## SrCaRu2O6 (space group I-42m)
PBEsol results
remark: doubtful
largest single-site spin moment (m_max): 1.101 Bohr magnetons

## Li5Cr4MnO10 (space group R-3m)
r2SCAN results
largest single-site spin moment (m_max): 3.820 Bohr magnetons

## Mn2ZrTiO6 (space group R3)
PBEsol results
largest single-site spin moment (m_max): 3.970 Bohr magnetons

## MnO (space group I-4m2), (001) plane strained biaxially by -0.75%
PBE+U results
largest single-site spin moment (m_max): 4.418 Bohr magnetons
observed: MnO (Fm-3m): ordered moment = 4.61 μB (for Mn, at 2 K, by neutron diffraction, on a powder)

## CaNiSi2O6 (space group C2/c), +1% uniaxial strain along [001]
r2SCAN results
largest single-site spin moment (m_max): 1.714 Bohr magnetons

## Ba3Ru2CrO9 (space group P63/mmc)
r2SCAN results
largest single-site spin moment (m_max): 2.640 Bohr magnetons

## CsFeS2 (space group Immm), (001) plane strained biaxially by -3%
PBEsol results
largest single-site spin moment (m_max): 2.596 Bohr magnetons

## CdCrGe (space group Pnma)
PBE results
largest single-site spin moment (m_max): 3.050 Bohr magnetons

## FePS3 (space group C2/m), +2.25% biaxial strain in the (001) plane, other dimensions held
HSEsol results
largest single-site spin moment (m_max): 3.585 Bohr magnetons
observed: unstrained FePS3 (monoclinic layered, C2/m): ordered moment = 4.52 μB (single crystal, for Fe, 2 K, single-crystal neutron diffraction)

## β-Gd2B4O9
PBE+U results
largest single-site spin moment (m_max): 6.840 Bohr magnetons

## FeSnVO6 (space group P42nm)
r2SCAN results
largest single-site spin moment (m_max): 4.100 Bohr magnetons

## VSnSe4 (space group P-3m1), +1.5% [11-20] uniaxial strain
HSE06 results
largest single-site spin moment (m_max): 1.521 Bohr magnetons

## Hf3V2Ru2In4 (space group Pbam)
PBE results
largest single-site spin moment (m_max): 0.000 Bohr magnetons

## Mn2Ni2W2O9 (space group P-3c1)
PBE+U results
largest single-site spin moment (m_max): 4.600 Bohr magnetons

## CsMnI3 (space group P63/mmc), [1-100]–[0001] shear strain: +2.4%
LDA results
largest single-site spin moment (m_max): 4.202 Bohr magnetons
strain-induced change in total energy: 0.320 meV atom⁻¹
stress in shear: 0.126 GPa
observed: unstrained CsMnI3 (P63/mmc): ordered moment = 3.7 μB (powder, for Mn, neutron diffraction)

## Na2Li2MnO4 (space group Cmcm)
r2SCAN results
largest single-site spin moment (m_max): 2.710 Bohr magnetons

## MgCoTi2O6 (space group R3), +3.6% [1-100] uniaxial strain
RPBE results
largest single-site spin moment (m_max): 2.586 Bohr magnetons

## Cu2SnF6 (space group P-31m)
PBE results
largest single-site spin moment (m_max): 0.100 Bohr magnetons

## PbFe4O7 (space group C2/c)
PBE+U results
largest single-site spin moment (m_max): 4.170 Bohr magnetons

## RuPdGe (space group P4/nmm)
PBE results
remark: doubtful
largest single-site spin moment (m_max): 0.143 Bohr magnetons

## CePdGa6 (space group P4/mmm)
MS2 results
largest single-site spin moment (m_max): 0.627 Bohr magnetons

## AgNiMo2O8 (space group C2/c)
r2SCAN results
largest single-site spin moment (m_max): 1.660 Bohr magnetons

## Co3As4O6F6 (space group I-43m)
r2SCAN results
largest single-site spin moment (m_max): 2.730 Bohr magnetons

## Na2InCrO4 (space group C2/m), (001) plane strained biaxially by -1.5%
PBE results
largest single-site spin moment (m_max): 2.836 Bohr magnetons
strain-induced change in total energy: 4.069 meV atom⁻¹
average of the two in-plane principal stresses (tension taken as positive): -3.534 GPa